Simulation summary

At the r2SCAN+rVV10 level, PtRhSe₂I₂ [P2/m, #10] shows a volume of 27.4 Å³ per atom.
At the DFT (r2SCAN) level, Rh₃Sn₄ [I4₁/a, #88] shows a volume of 19.7 Å³ per atom.
At the DFT (r2SCAN) level, YScB₄ [P6/mmm, #191] shows a volume of 11.1 Å³ per atom.
According to DFT (PBEsol), KNaMgGeO₄ [I4̄, #82] has a volume of 14.0 Å³ per atom.
At the DFT (r2SCAN) level, CaLa₂Bi₂Te₃ [I4/mmm, #139] shows a volume of 33.2 Å³ per atom.
At the DFT (r2SCAN) level, NaSrHg2 [P4/nmm] shows a volume of 28.4 Å³ per atom.
At the DFT (r2SCAN) level, GaHf₂NbO₈ [I4̄, #82] shows a volume of 10.7 Å³ per atom.
According to r2SCAN+rVV10, Y3MgN [Imma] has a volume of 23.0 Å³ per atom.
According to r2SCAN+rVV10, hollandite titania has a volume of 12.7 Å³ per atom. In the lab, TiO2 (P42/mnm) shows a volume of 10.41 Å³/atom (diffraction).
According to r2SCAN+rVV10, In3ICl2 [Cmcm] has a volume of 30.7 Å³ per atom.
At the hybrid DFT (HSE06) level, LiZnSb [F-43m] shows a volume of 20.6 Å³ per atom.
At the r2SCAN+rVV10 level, CsPS₄ [C2/m, #12] shows a volume of 28.7 Å³ per atom.